Formula & Space group & Case & Method & Remark & Result & experiment \\
\hline
Ga$_4$TeSe$_3$ & P3m1 & uniaxial strain ∥ [1$\bar{1}$00]: -0.75% & PBE+D3(BJ) & - & atomic volume 25.8 Å³ per atom & - \\
cubic CsPbBr$_3$ & Pm$\bar{3}$m & uniaxial ε_[110] = +2.4%, ε$_⊥$ = 0 & PBEsol & - & reciprocal of the direction-averaged inverse hole effective mass 0.146 m_e; strain-induced change in total energy 2.251 meV atom⁻¹; uniaxial stress (tension positive) 0.767 GPa & unstrained CsPbBr3 (Pnma): hole mass 0.26 m_e (angle-resolved photoelectron spectroscopy) \\
Hf$_2$Zr$_4$CB$_5$ & P3m1 & uniaxial strain ∥ [0001]: -2% & PET-OMat-S (machine-learned potential) & - & strain-induced change in total energy 2.204 meV atom⁻¹; uniaxial stress (tension positive) -2.456 GPa & - \\
KIr$_4$O$_8$ & I4/m & uniaxial strain ∥ [001]: +1% & PBE & doubtful: the average over energy may be far from the value at the Fermi level itself, and can even change the other way & DOS near E$_F$ (about ±0.4 eV) 0.541 states/eV per atom & - \\
GeSi$_4$C$_5$ & Cm & - & GLLB-SC & - & computed band gap E$_g$ 2.56 eV & - \\
CdTe & - & under 4 GPa pressure & LDA & - & reciprocal of the direction-averaged inverse hole effective mass 0.161 m_e & CdTe (zincblende, F-43m) at ambient pressure: hole mass 0.66 m_e \\
Ni & - & - & optB86b-vdW & - & elastic tensor component C$_{12}$ 170.3 GPa; elastic tensor component C$_{44}$ 133.8 GPa; largest local spin magnetic moment μ$_{spin}$ 0.644 Bohr magnetons; isotropic Poisson ratio (VRH) 0.301; v$_L$ (polycrystal) 6.072 km/s; polycrystalline shear wave velocity 3.242 km/s & C12 147.3 GPa (fcc), C44 124.2 GPa (fcc), ordered moment 0.6 μB (fcc, for Ni, 0 K, neutron diffraction), Poisson's ratio 0.3 (annealed), longitudinal speed of sound 5814 m/s (293 K, unmagnetised, hard), transverse speed of sound 3 km/s (approximate) \\
CsCu$_2$Br$_3$ & Cmcm & under 1 GPa pressure & PBEsol & - & computed band gap E$_g$ 1.46 eV & CsCu2Br3 (Cmcm) at ambient pressure: optical gap 3.89 eV (powder, photoluminescence excitation peak at room temperature) \\
NaBiF₂Br₂ & P4mm & (001)-plane biaxial strain: +2%, cell clamped out of plane & PBE & without LO-TO splitting & highest-frequency Γ mode without LO–TO splitting 266 1/cm & - \\
O$_3$Br & - & nanosheet & PBE & - & a 9.479 angstrom; lattice parameter b 11.00 angstrom; thickness between the outermost atoms 2.421 angstrom & - \\
tetragonal rutile SnO$_2$ & - & (001) plane strained biaxially by +3% & LDA & - & a 4.872 angstrom; unit-cell parameter c 3.138 angstrom; ρ 6.720 g/cm³; avg. NN distance r$_{NN}$ 2.060 angstrom; d$_{min}$(O–first shell) 2.060 angstrom; longest O bond length in the first coordination shell 2.111 angstrom & unstrained SnO2 (rutile, P42/mnm): a = 4.74, c = 3.19 Å; unstrained SnO2 (tetragonal, P42/mnm): density 6950 kg/m³ (293 K) \\
VFeB & P-62m & - & MACE-MPA-0 (machine-learned potential) & - & B$_0$ 218 GPa & - \\
NbWMo$_2$ & Pm & (001) plane strained biaxially by +3% & PBEsol & - & DOS near E$_F$ (about ±0.2 eV) 0.447 states/eV per atom & - \\
Cd3Zn3S5Se & Pmm2 & - & PBEsol & doubtful & DOS near E$_F$ (about ±0.4 eV) 0.117 states/eV per atom & - \\
YGa3 & P63/mmc & - & PBEsol & doubtful & DOS near E$_F$ (about ±0.2 eV) 0.254 states/eV per atom & - \\
Tm2Co3Ga9 & Cmcm & - & PBE & - & a 12.70 angstrom; lattice parameter b 7.361 angstrom; unit-cell parameter c 9.374 angstrom & - \\